Computed values

1. zinc blende magnesium selenide: a learned potential, Reuss's bound at 300 K, on a structure that the potential relaxed and DFT didn't MLFF Reuss bound on the bulk modulus at T = 300 K 51.2 GPa [measured: MgSe (Fm-3m): bulk modulus = 62.8 GPa (powder, energy-dispersive X-ray diffraction under pressure)]
2. B2SeS in R-3m: a learned potential, Reuss's bound at 300 K, on a structure that the potential relaxed and DFT didn't MLFF Reuss bound on the bulk modulus at T = 300 K 28.2 GPa
3. monoclinic F6 Mg1 Sn2 in P2_1/c, monoclinic: a learned potential, Reuss's bound at 300 K, on a structure that the potential relaxed and DFT didn't MLFF Reuss bound on the bulk modulus at T = 300 K 10.4 GPa
4. cubic Br6 Cs2 Li1 Sc1 in Fm-3m, cubic: PET-OMAD, Reuss's bound at 300 K (on a structure that the potential relaxed and DFT didn't) MLFF Reuss bound on the bulk modulus at T = 300 K 16 GPa
5. trigonal F6 Fe2 Na1 in P312, trigonal: a learned potential, Reuss's bound at 300 K, on a structure that the potential relaxed and DFT didn't MLFF Reuss bound on the bulk modulus at T = 300 K 34.1 GPa